* cubic V2MoRu (Fm-3m, cubic): rSCAN ΔEf -0.31 eV per atom
* tetragonal TaNb2Ga (P4/mmm, tetragonal): hybrid DFT (HSE06) ΔEf -0.27 eV per atom
* Ti2IrSi2 (Immm): DFT (r2SCAN) ΔEf -0.87 eV per atom
* rhombohedral PtGe (R-3m, rhombohedral): DFT (PBEsol) ΔEf -0.40 eV per atom; vs lab value: PtGe (Pnma): formation enthalpy = -90.79 kJ/mol (direct synthesis calorimetry)
* monoclinic Ag3In3TeSe5 (Cm, monoclinic): optB88-vdW (remark: doubtful: it includes the strain energy of another functional's geometry) ΔEf -0.29 eV per atom
* cubic Sc6SiGeC2 (Fm-3m, cubic): mBEEF ΔEf -0.76 eV per atom
* tetragonal ordered Ba0.25Sr0.75S (P4/mmm, tetragonal): SevenNet-l3i5 (machine-learned potential) ΔEf -2.12 eV per atom
* tetragonal Li3Ag3In2Al4Se12 (I-4, tetragonal): hybrid DFT (HSE06) ΔEf -0.93 eV per atom
* Ga3AlN3Sb (P3m1): hybrid DFT (HSE06) ΔEf -0.31 eV per atom
* rhombohedral Ge5S2Se2Te (R3m, rhombohedral): hybrid DFT (HSE06) ΔEf -0.13 eV per atom
* RuRh2 (Immm): MACE-MPA-0 (machine-learned potential) ΔEf 0.03 eV per atom
* CaSi2 (P4332): DFT (PBEsol) ΔEf -0.38 eV per atom; vs lab value: CaSi2 (C12, R-3m): formation enthalpy = -151 kJ/mol (298 K)